- cubic V₄GaS₈: PBE average volume per atom 17.8 Å³/atom [experimental value: volume = 17.34 Å³/atom (diffraction)]
- sulphur in P3₁21: PET-MAD-S 1.6+D3(BJ) (machine-learned potential) average volume per atom 24.9 Å³/atom [experimental value: S (Fddd): volume = 25.52 Å³/atom (diffraction)]
- Ti₂CN in R3̄m: PBE average volume per atom 9.9 Å³/atom
- ordered Ba₀.₇₅Sr₀.₂₅ in Fm3̄m: PBE average volume per atom 63.9 Å³/atom
- Cu₃AgCl₄ in P4̄3m: PET-OMAD-S (machine-learned potential) average volume per atom 20.0 Å³/atom
- ordered Sn₀.₅Ge₀.₅S₀.₇₅Te₀.₂₅ in Pm: rev-vdW-DF2 average volume per atom 24.9 Å³/atom
- VSiC₂ in P3m1: PBEsol average volume per atom 10.8 Å³/atom
- Sn₄Ge₁₀SiC in Pm: PBEsol average volume per atom 23.6 Å³/atom
- Ni2GeSi in P21/m: MACE-MPA-0 (machine-learned potential) average volume per atom 12.9 Å³/atom
- rock-salt titanium monocarbide: MACE-MPA-0 (machine-learned potential) average volume per atom 10.2 Å³/atom [experimental value: volume = 10.13 Å³/atom (diffraction)]
- ordered ZrPtSi₀.₅Ge₁.₅ in Pmm2: MACE-MPA-0 (machine-learned potential) average volume per atom 17.4 Å³/atom
- LiH in Fm-3m: PBE+D3(BJ) average volume per atom 7.3 Å³/atom [experimental value: volume = 8.45 Å³/atom (diffraction)]
- ordered CsPbI₂.₅Br₀.₅ in I4/mmm: PBE average volume per atom 50.8 Å³/atom
- antiperovskite Sc₃InC: PBE average volume per atom 18.9 Å³/atom
- ordered Al₀.₅In₀.₅P₀.₇₅As₀.₂₅ in Amm2: MACE-MPA-0 (machine-learned potential) average volume per atom 24.1 Å³/atom
- CdZnGeO₄ in Pmc2₁: PBEsol average volume per atom 10.7 Å³/atom
- cadmium(II) chloride in R3̄m: r2SCAN+D4 average volume per atom 25.1 Å³/atom [experimental value: volume = 24.94 Å³/atom (diffraction)]
- CdZn₂O₃ in R3: r2SCAN average volume per atom 13.3 Å³/atom
- Cd₃SSeTe in Imm2: SevenNet-l3i5 (machine-learned potential) average volume per atom 30.6 Å³/atom
- 2H-aluminum nitride: r2SCAN average volume per atom 10.4 Å³/atom [experimental value: volume = 10.43 Å³/atom (diffraction)]
- RhTaO₄ in I4₁md: r2SCAN average volume per atom 11.3 Å³/atom
- NbSi₃C₄ in R3m: r2SCAN average volume per atom 11.3 Å³/atom
- ε-iron monosilicide in P2₁3: PET-OMat-S (machine-learned potential) average volume per atom 11.0 Å³/atom
- diamond cubic silicon in Fd3̄m: PBE average volume per atom 20.4 Å³/atom [experimental value: volume = 20.02 Å³/atom (298 K, diffraction)]
- CdPTe3 in R-3: rev-vdW-DF2 average volume per atom 30.1 Å³/atom
- Cd4TeS3 in P-43m: Stillinger-Weber (force field) average volume per atom 27.0 Å³/atom
- Pt₂Cd₃InZn₂ in I4mm: PET-MAD-S 1.6 (machine-learned potential) average volume per atom 17.6 Å³/atom
- ordered Ge₀.₅SiSn₀.₅C in I4̄m2: PBE average volume per atom 15.8 Å³/atom
- AgCuIn₄ in I422: PET-MAD-S 1.6 (machine-learned potential) average volume per atom 21.0 Å³/atom
- Sn₃S₄TeSe in P3m1: PBE+D3(BJ) average volume per atom 24.2 Å³/atom
- ordered Al₀.₂₅Ga₀.₇₅P₀.₅As₀.₅ in Cm: PET-MAD-S 1.6+D3(BJ) (machine-learned potential) average volume per atom 21.2 Å³/atom
- WGeSi in Cmcm: PBE average volume per atom 14.6 Å³/atom